* SnAg3Mg4 (R-3m), neutral magnesium vacancy: r2SCAN vacancy-induced change in total magnetic moment 0.00 μB
* HfPdGa (P-62m): r2SCAN formation enthalpy -0.75 eV per atom
* InAsO3 (R3m): r2SCAN density ρ 5.07 g/cc, energy relative to competing phases 39 meV per atom, atomisation energy per atom 4.25 eV per atom
* defect chalcopyrite CdGa2Se4 (I-4): an optimally tuned hybrid (PBE-based) tuned SR EXX fraction 31.0 %, spread of the WF selected for tuning 2.76 Å²
* Mn3Co20B6 (Fm-3m): r2SCAN atomic volume 9.8 Å^3/atom
* B2 cobalt aluminide (Pm-3m): r2SCAN formation enthalpy -0.54 eV per atom; vs experimental value: formation enthalpy -0.572 eV/atom (298 K)
* Al2Zn3Te6 (R3): r2SCAN atomic volume 30.4 Å^3/atom
* MgSn(BO3)2 (R-3): HSE06 with spin-orbit coupling where it matters, over all directions effective mass of electrons 0.71 m0
* (1 1 0)-oriented cerium hexaboride surface (Pm-3m): r2SCAN work function 3.55 eV; vs experimental value: work function 2.64 eV (single crystal, (110) face, thermionic emission)
* (1 0 1)-oriented barium bromoiodide surface (Pnma): r2SCAN+rVV10 surface energy per unit area 0.38 J/m2
* MgInGaS4 (I-4): r2SCAN formation enthalpy -1.04 eV per atom
* calcite-type indium borate: a search for surface states (r2SCAN) theoretical extent of unoccupied surface states into the band gap 0.16 eV, theoretical in-gap extent of occupied surface states above the bulk VBM 0.56 eV, theoretical combined extension of occupied and unoccupied surface states into the gap 0.72 eV
* L1₁-ordered CuPt: r2SCAN elongation of the equilibrium morphology 1, flatness of the Wulff construction 1.008, weighted surface energy γ̄ (Wulff shape) 1.81 J/m2, E_f of a 5 nm nanoparticle 0.014 eV per atom, sphericity (Wulff construction) 0.93
* potassium trifluoromethoxide (P21/c): r2SCAN+rVV10 depth of the hole polaron level 3.91 eV, self-trapping energy of the hole polaron 1.89 eV
* Bi3AsTe6 (R3m): r2SCAN+D4 atomic volume 33.5 Å^3/atom
* Cu2Ga2Te3S (C2): r2SCAN theoretical Eg 0.77 eV
* (1 1 2)-oriented Ni2LaGeAs surface (P4/nmm): RPBE E_ads(H) from RPBE -0.43 eV, adsorption energy of CH3 calculated with the RPBE functional 0.70 eV, RPBE adsorption energy of H relative to that of CH3 -1.14 eV
* BeCN2 (I-4m2): r2SCAN effective hole mass mh* along the direction of largest mass 1.33 m0, separation ΔE between the top valence band and the next lower band at the hole band edge 0.00 eV, smallest separation ΔE_min to the next band for near-edge hole states 0.00 eV, absolute VBM offset between spin channels 0.00 eV
* Pb4(CO3)Br6·H2O (P21/m), gap: HSE06, wavelength: 589, thickness: 500: r2SCAN with spin-orbit coupling, by independent particles and with the shift to HSE06's gap difference in optical absorption threshold between polarizations including spin-orbit interaction 0.08 eV, absorption coefficient at 589 nm with SOC 0 per μm, maximum theoretical photovoltaic efficiency of a 500 nm thick absorber layer including spin-orbit coupling 2.1 %, independent-particle electronic dielectric constant ε∞ with SOC 5.33, SOC-corrected Abbe value 12.1
* GdAl2Si2 (P-3m1): r2SCAN modulus of elasticity in shear 44 GPa, Young's modulus E 113 GPa
* La2Y3Ru2 (C2/m): r2SCAN total magnetic moment per atom 0.00 μB per atom
* LaGd2Ni9 (R-3m): r2SCAN total magnetic moment per atom 1.07 μB per atom
* (11-20)-oriented Chevrel-phase Mo6YbS8 surface: r2SCAN work function 5.25 eV
* Hf4BaN6 (Cmcm): HSE06 atomic volume 13.5 Å^3/atom
* (1 0 1)-oriented VK3Se4 surface (I-42m): r2SCAN+rVV10 (remark: perhaps lowered by a distortion) surface energy per unit area 0.16 J/m2
* Tl4SnTe3 (I4/mcm): r2SCAN+rVV10 modulus of elasticity in shear 18 GPa, Young's modulus E 46 GPa
* VAgRb2Se4 (Fddd): r2SCAN+rVV10 theoretical smallest direct band-gap energy Eg,dir 1.38 eV
* (0 1 1)-oriented WSm3O7 surface (C2221): r2SCAN surface energy per unit area 0.90 J/m2
* BiPd6Mn (P4/mmm): r2SCAN (remark: the magnetic order is undecided) largest atomic magnetic moment 4.25 μB, μ0M 0.44 T, Fermi-level spin polarization magnitude 19 %, lowest energy among non-FM spin configurations, referenced to FM 0.0 meV per magnetic atom
* (2 0 -1)-oriented CdAg2GeTe2Se2 surface (C2), slab: large: the study of adsorption in HSE06 (starting from r2SCAN+rVV10's structures) CO adsorption energy (HSE06) -0.28 eV
* ordered Mg0.2Hg0.4Cd0.4Te (I-4m2), rubidium at an interstitial site: r2SCAN+rVV10 relaxation volume Ω_rel of an interstitial rubidium atom 37.2 Å^3, total magnetic moment of the cell with one extra Rb atom relative to the pristine cell 0.00 μB
* HgCu7Sr8F32 (Immm): r2SCAN+U (remark: the magnetic order is undecided) total magnetic moment per atom 0.02 μB per atom